DFT results

MgGeO2 in Pm
functional: PBE
heat of formation: -1.79 eV/atom

ScBiAl2O6 in R3, no. 146
functional: B3LYP
calculated direct band gap: 4.719 eV

fcc Rh
functional: PBEsol
C44: 213.6 GPa
melting temperature Tm: 2172 K
Poisson's ratio from the Hill-averaged bulk and shear moduli: 0.253
polycrystalline longitudinal elastic wave velocity vl: 6.481 km/s
isotropic aggregate VS: 3.728 km/s
ΘD (elastic): 517.8 K
observed: C44 184 GPa (single crystal), melting point 2239 K (fcc), Poisson's ratio 0.26 (fcc, 293 K), longitudinal speed of sound 6190 m/s, transverse speed of sound 3465 m/s, or 3.465 km/s (polycrystal, 293 K), Debye temperature 528.6 K (polycrystal, calorimetric, adiabatic calorimetry at 1.4-4.2 K)

Fe2CoNi in P2/m, no. 10
functional: SevenNet-l3i5 (machine-learned potential)
atomic volume: 11.3 Å3/atom

Si2CN4 in Aea2, no. 41
functional: PBEsol
distance from Si to its farthest first-shell neighbor: 1.739 angstrom

MnFe5Se6 in P-3m1, no. 164, biaxial ε∥ = -1.2%, (0001) plane
functional: LDA
net magnetization: 0.19 μB per atom

face-centered cubic Ir
functional: LDA
C44: 292.3 GPa
observed: C44 256 GPa (single crystal, 300 K)

SnO2 in P3121
functional: PBEsol
crystallographic density Dx: 5.070 g cm⁻³
average nearest-neighbor distance: 1.957 angstrom
unit-cell edge length a: 5.228 angstrom
unit-cell parameter c: 6.257 angstrom
Sn-site bond length averaged over the 4 nearest neighbours: 1.963 angstrom
observed: SnO2 (tetragonal, P42/mnm): density 7 g/cm³

Co2Cr2Nb2O9 in Cc, no. 9
functional: PBE+U
maximum spin magnetic moment on a single atom: 3.690 μ_B

BiSe in Fm-3m
functional: rSCAN
atomic volume: 28.7 Å3/atom
observed: volume 26.87 Å³/atom (diffraction)

Cd3Al in P-6m2
functional: PET-OMat-S (machine-learned potential)
atomic volume: 21.5 Å3/atom

TiPtAl2 in Fm-3m, no. 225, uniaxial strain ε = -0.5% along [110]
functional: PBE
density of states N(E) averaged over approximately EF ± 0.2 eV: 0.673 states/eV per atom
average Fermi velocity: 2.904 10⁵ m/s
spin polarisation in the vicinity of the Fermi level: 64.97 %
maximum spin magnetic moment on a single atom: 1.326 μ_B
strain energy: 0.169 meV atom⁻¹
uniaxial stress (tension positive): -0.733 GPa

CuHgO2 in P3m1
functional: PBEsol
density of states N(E) averaged over approximately EF ± 0.2 eV: 0.757 states/eV per atom
average Fermi velocity: 1.988 10⁵ m/s

cubic BaF2 in Fm-3m, no. 225, biaxial ε∥ = -3%, (110) plane
functional: MACE-MPA-0 (machine-learned potential)
strain energy: 10.63 meV atom⁻¹
mean in-plane stress (negative in compression): -2.778 GPa

SiSe2 in C2, no. 5, biaxial ε∥ = +1%, (001) plane
functional: PBEsol
hole conductivity effective mass (directional harmonic mean): 1.167 m₀
strain energy: 0.993 meV atom⁻¹
mean in-plane stress (negative in compression): 0.585 GPa

ordered Sb2S1.5Se1.5, ultrathin sheet
functional: SCAN
conduction band minimum below the vacuum level: 5.12 eV

Ti2SiGe3 in P3m1
functional: PBE
atomic volume: 20.4 Å3/atom

InGaSe2Te in R3m, no. 160
functional: PBE+D3(BJ)
crystallographic density Dx: 6.346 g cm⁻³
average nearest-neighbor distance: 2.726 angstrom
unit-cell edge length a: 3.974 angstrom
unit-cell parameter c: 26.98 angstrom
In-site bond length averaged over the 6 nearest neighbours: 2.799 angstrom

B3N2P in Imm2, no. 44
functional: PBE+D3(BJ)
remark: doubtful: it includes the strain energy of another functional's geometry
heat of formation: -0.56 eV/atom

NbTiCo4 in F-43m, no. 216
functional: SevenNet-0 (machine-learned potential)
bulk modulus B: 196 GPa

ZrSi in F-43m, no. 216, 12 GPa
functional: LDA
remark: doubtful: the average over energy may be far from the value at the Fermi level itself, and can even change the other way
density of states N(E) averaged over approximately EF ± 0.2 eV: 0.675 states/eV per atom

GeS2 in Pa-3
functional: PBE+D3(BJ)
crystallographic density Dx: 4.283 g cm⁻³
average nearest-neighbor distance: 2.441 angstrom
unit-cell edge length a: 5.964 angstrom
shortest Ge nearest-neighbor distance: 2.441 angstrom
observed: GeS2 (orthorhombic, Fdd2): density 2.94 g/cm³ (single crystal)

NbMo3Se8 in Pmm2, no. 25, biaxial ε∥ = -1.5%, (001) plane
functional: r2SCAN+D3(BJ)
distance from Mo to its farthest first-shell neighbor: 2.538 angstrom
strain along the (001) plane normal: 0.512 %

fluorite CeO2, under biaxial strain of +1% in the (001) plane, other dimensions fixed
functional: PBE+D3
strain energy: 3.322 meV atom⁻¹
mean in-plane stress (negative in compression): 4.200 GPa

Li2N2S3O3 in C2, no. 5
functional: LDA
remark: doubtful: the gap is so narrow that the bands may be inverted
hole conductivity effective mass (directional harmonic mean): 1.743 m₀

CuZn2O3 in C2, no. 5
functional: PBEsol
remark: doubtful
density of states N(E) averaged over approximately EF ± 0.4 eV: 0.451 states/eV per atom
maximum spin magnetic moment on a single atom: 0.544 μ_B

TaCrMo4N6 in P3m1, no. 156
functional: PET-OMat-S (machine-learned potential)
bulk modulus B: 316 GPa

CaZn2Cu3 in Cmmm, +3% uniaxial strain along [100]
functional: PW91
uniaxial stress (tension positive): 2.954 GPa

CoPtNi2Si4 in P21/m, +0.8% biaxial strain in the (001) plane
functional: SevenNet-0 (machine-learned potential)
atomic volume: 12.9 Å3/atom

ordered W0.5Mo0.5Te2 in P-6m2, no. 187
functional: SevenNet-l3i5 (machine-learned potential)
remark: doubtful: it includes the strain energy of another functional's geometry
heat of formation: -0.20 eV/atom

ordered ZnSn0.5Ge0.5O3 in R3, no. 146, biaxial ε∥ = -0.8%, (0001) plane
functional: PBEsol
strain along the (0001) plane normal: 0.735 %

ordered W0.75Mo0.25O3 in Pmm2, no. 25, biaxial ε∥ = -4.5%, (001) plane
functional: PBE
calculated band gap: 0.24 eV